DFT results

HfMo2N3 (Cm, No. 8) was studied in DFT (PBE), where its density of states within about 0.4 eV of the Fermi energy equals 0.289 states/eV per atom. Within CHGNet 0.3.0 (machine-learned potential), hexagonal diamond silicon (+1.2% uniaxial strain along [1-100]) (remark: without LO-TO splitting) is found to have a highest phonon wavenumber at q = 0 (without LO–TO splitting) of 398 cm-1. Experimentally, unstrained Si (4-layer polytype, P63/mmc) has a highest zone-centre phonon of 516 cm⁻¹ (powder, Raman at room temperature). Within DFT-LDA, Pt3Ni4Ge3Si (P3m1, No. 156) (+1.6% biaxial strain in the (0001) plane) is found to have a density of states within about 0.4 eV of the Fermi energy of 0.453 states/eV per atom. Within rev-vdW-DF2, ScB3N4 (C2/m, No. 12) is found to have a volume of 8.7 A^3/atom. magnesium iodide (R-3m, No. 166) (-2.4% biaxial strain in the (0001) plane) was studied in vdW-DF (remark: without LO-TO splitting), where its highest phonon wavenumber at q = 0 (without LO–TO splitting) equals 282 cm-1. Within PBE+D3(BJ), GaScO3 (P3m1, No. 156) (remark: doubtful) is found to have a mh* (harmonic average over directions) of 1.008 m_0. La2NiHfO6 (P4/mmm, No. 123) was studied in MACE-MPA-0 (machine-learned potential), where its volume equals 13.1 A^3/atom. α-GeTe (R3m) (at 2 GPa) was studied in LDA (VWN), where its calculated smallest direct gap equals 0.596 eV. Ga2CS (R3m, No. 160) (-2% uniaxial strain along [0001]) was studied in PET-OMat-S (machine-learned potential) (remark: without LO-TO splitting), where its highest phonon wavenumber at q = 0 (without LO–TO splitting) equals 615 cm-1. Within DFT (PBE), LaGaCuS4 (I4mm, No. 107) (at 15 GPa) is found to have a volume of 17.3 A^3/atom. cubic perovskite barium germanate (started as C2/m) was studied in MACE-MPA-0 (machine-learned potential), where its E_f equals -2.20 eV per atom. Within PW91, an ultrathin sheet of PbTiCl3I3 (+1.6% biaxial strain in its plane) (remark: doubtful) is found to have an ionisation energy of 6.18 eV.